* cubic Lu3Zr13C14 in Pm-3m: r2SCAN calculated bandgap energy 0.00 eV
* triclinic AgMnF6 in P-1: HSE06 calculated bandgap energy 2.36 eV
* Al2SbP in P-4m2: HSE06 calculated bandgap energy 1.22 eV
* trigonal Hf15Pb6C10 in P-3m1: r2SCAN calculated bandgap energy 0.00 eV
* monoclinic Lu2BiInS6 in C2/m: HSE06 calculated bandgap energy 2.50 eV
* tetragonal InAlSb2 in P-4m2: G0W0 with spin-orbit coupling calculated bandgap energy 1.17 eV
* AlIrCl6 in R3: r2SCAN+rVV10 calculated bandgap energy 2.64 eV
* monoclinic Y2GeO5 (yttrium oxyorthogermanate) in C2/c: HSE06 calculated bandgap energy 5.87 eV
* Al4Ge3O12 in P2/m: HSE06 calculated bandgap energy 4.79 eV
* tetragonal Ag20Bi3TcF32 in I-4: r2SCAN calculated bandgap energy 1.20 eV
* cubic SrCrO4 (strontium chromate(VI)) in Ia-3d: HSE06 calculated bandgap energy 4.12 eV; vs measured: SrCrO4 (P21/c): band gap 2.44 eV (powder, UV-visible diffuse reflectance)
* orthorhombic Cu3PSe3S in Pmn2_1: HSE06 calculated bandgap energy 1.38 eV